C18H16Cl2 (P-1): theory against experiment

Volume
- calculated, r2SCAN+rVV10: 9.67 Å³/atom
- expt.: 10.13 Å³/atom (113 K, diffraction)